Simulation summary

compound	symmetry	case	method	remark	result	observed
Tl2PBi	I-42d	-	DFT-HSE06	doubtful: it includes the strain energy of another functional's geometry	enthalpy of formation 0.19 eV per atom	-
VHfCN	I-4m2	-	r2SCAN+SOC	-	enthalpy of formation -1.11 eV per atom	-
Ni3CuAl2	P3m1	-	EAM (force field)	doubtful: it relaxed to a cell whose proportions differ from the given one's by over 8%	G_Hill 36.36 GPa; VRH Young's modulus 95.47 GPa; C11 129.6 GPa; C12 66.35 GPa; C13 50.33 GPa; C33 173.8 GPa	-
BiSbO4	I4_1/a	-	SG4	without LO-TO splitting	highest-frequency Γ mode without LO–TO splitting 690 cm-1	BiSbO4 (C2/c): highest zone-centre phonon = 783 cm⁻¹ (powder, Raman)
Sn2Ge3Si3	Cm	-	DFT-HSE06	-	theoretical bandgap 0.73 eV	-
LuScIn2N4	I4/mmm	at 8 gigapascals	DFT-r2SCAN	-	atomic volume 12.1 Å^3/atom	-
Al6As5Sb	Pmm2	-	DFT-r2SCAN	-	atomic volume 23.9 Å^3/atom	-
LuSeO3F	P2_1/m	-	HISS	-	theoretical minimum vertical band gap 6.305 eV	-
BaAg2PtSi	I4mm	-	DFT-HSE06	-	atomic volume 22.4 Å^3/atom	-
ordered Ge2.5Si0.5C	R3m	-	DFT-HSE06	-	atomic volume 16.7 Å^3/atom	-
YNi3Cu2	P6/mmm	-	MACE-MPA-0 (machine-learned potential)	-	atomic volume 14.2 Å^3/atom	-
AgAlSe2	P-4m2	(001) in-plane biaxial strain of +1.2%	DFT-PBEsol	-	atomic volume 24.2 Å^3/atom	unstrained AgAlSe2 (I-42d): volume = 23.83 Å³/atom (diffraction)
Ga2NP	R3m	+3% (0001) biaxial strain, out-of-plane dimension fixed	DFT-r2SCAN	without LO-TO splitting	highest-frequency Γ mode without LO–TO splitting 620 cm-1	-
RbCrSe2	I-4m2	-	DFT-PBEsol	-	C12 16.19 GPa; C13 25.39 GPa; C33 42.47 GPa; C44 18.35 GPa; maximum atom-resolved spin moment 2.834 Bohr magnetons; polycrystalline Poisson's ratio ν (Hill average) 0.297	-
ordered Mg0.2Cd0.8Se	R3m	-	AM05	-	me* 0.09 m_0	-
Sr2Ir2AlSi	P4mm	-	LAK	-	atomic volume 23.9 Å^3/atom	-
Na2LiTlI4	Cmmm	+0.5% biaxial strain in the (010) plane	DFT-PBEsol	-	ΔE vs. the undeformed cell 0.180 meV/atom; average in-plane stress (tensile positive) 0.203 GPa	-
SrBi2HfO6	R3	-	DFT-PBEsol	without LO-TO splitting	highest-frequency Γ mode without LO–TO splitting 614 cm-1	-
CaMn2Bi2	P-3m1	-	DFT-HSE06	not the ground state	net spin moment 2.00 Bohr magnetons per atom	-
In2Al2N3As	Pmm2	-	DFT-PBEsol	-	average DOS within approximately ±0.2 eV of the Fermi level 0.118 states/eV per atom	-
Ta2VCo3	R-3m	-	PET-OMat-S (machine-learned potential)	-	bulk elastic modulus 210 GPa	-
TiW2MoS2Se6	Pmm2	-	revTPSS	doubtful: it includes the strain energy of another functional's geometry	W3MoS2Se6–Ti3MoS2Se6 mixing energy (Pmm2 endmembers as reference) 20.07 meV/atom	-
Cd3Zn2SSe4	R3m	-	DFT-HSE06	-	atomic volume 25.9 Å^3/atom	-
Li2TlPO4	I-42m	uniaxial [100] strain of -1.5%	DFT-PBEsol	-	minimum optical phonon frequency ω_min at the Γ point (imaginary modes negative) 65.11 cm-1	-